Calculations on rhombohedral HgGa₄Bi₄Te (No. 160) (lattice parameters set to HgGa₄Sb₄Te values) with r2SCAN yield a theoretical Eg of 0.00 eV. With MACE-MPA-0 (machine-learned potential), we obtain for orthorhombic TiNb₂Co₆Ga₃ (No. 71) a bulk elastic modulus of 202 GPa. Calculations on ZrAuGa (P63mc) with r²SCAN-L yield an atomic volume of 18.7 A^3/atom. Calculations on triclinic La₂Y₃LiS₈ (No. 1) with r2SCAN (remark: doubtful: the cell and its end members may not have kept one structure) yield a ΔH_mix relative to La₅LiS₈ (I4̄) and Y₅LiS₈ (I4̄) of 15.14 meV per atom. With r2SCAN, we obtain for tetragonal TiAlN₂ (No. 123) a D_calc of 4.735 g/cm^3, a ⟨dNN⟩ of 2.070 Å, a mean Al–neighbor distance (6 nearest neighbors) of 2.082 Å and a mean Ti–neighbor distance (6 nearest neighbors) of 2.082 Å. Calculations on rhombohedral Sn₄SSeTe₂ (No. 166) with r2SCAN yield a lowest optical-branch frequency at the BZ center (negative for an imaginary mode) of -64.15 1/cm. Calculations on orthorhombic Rb₂K₂Sr₃CaAs₄ (No. 42) with PBEsol yield an E_form of -0.79 eV atom⁻¹. Calculations on Mg2Pd3Zn (P4/mmm) with PBEsol yield an atomic volume of 14.9 A^3/atom. With HSE06, we obtain for gamma′-trinickel aluminide (+2% [001] uniaxial strain) an atomic volume of 11.2 A^3/atom. Calculations on orthorhombic LaBiAl₂O₆ (No. 44) (-3% [100] uniaxial strain) with HSE06 yield an atomic volume of 10.7 A^3/atom. Calculations on CuAgZnSiSTe3 (P1) with PBEsol (remark: doubtful: the gap is so narrow that the bands may be inverted) yield an electron band mass of 0.08 m_e. With HSE06, we obtain for ZrAgGe2 (P4/nmm) an atomic volume of 18.0 A^3/atom. With r2SCAN, we obtain for trigonal Ti₂RuAl₃ (No. 156) a ρ × λ parallel to the c axis of 23.87 10⁻¹⁶ Ω m². Calculations on 21R-silicon carbide (No. 160) with PBEsol yield an atomic volume of 10.3 A^3/atom. Experiment gives SiC (P3m1) a volume of 10.33 Å³/atom (diffraction). Calculations on Ga3Al2BP6 (P3m1) with PBEsol yield an E_form of -0.33 eV atom⁻¹. With HSE06, we obtain for monoclinic Sr₂As₂O₂Te₃ (No. 12) an atomic volume of 25.7 A^3/atom. With LDA, we obtain for monoclinic HfZrZnN (No. 12) (remark: doubtful: it includes the strain energy of another functional's geometry) an E_form of -1.20 eV atom⁻¹. With LDA, we obtain for H₄NF-I (external pressure of 9 GPa) an atomic volume of 7.2 A^3/atom. Measurements on H4NF (P63mc) at ambient pressure find a volume of 10.17 Å³/atom (diffraction). Calculations on tetragonal MoPt₂Ni (No. 123) with BLYP yield a net magnetic moment μ of 0.23 μB/atom. With SG4, we obtain for tetragonal ScAu₄ (No. 87) a lowest optical-branch frequency at the BZ center (negative for an imaginary mode) of 80.98 1/cm. Calculations on MgCd2ZnTe4 (R3m) with r²SCAN+rVV10+SOC yield an atomic volume of 32.7 A^3/atom. With rVV10, we obtain for hexagonal TeAsI (No. 186) a theoretical Eg (direct) of 0.985 eV. With MS-PBEl, we obtain for rhombohedral CoIr₃Sb₄S₄ (No. 146) a mh* (harmonic average over directions) of 0.456 m_e. Calculations on ScMgAu2 (P4/mmm) with r²SCAN+SOC yield an atomic volume of 18.4 A^3/atom.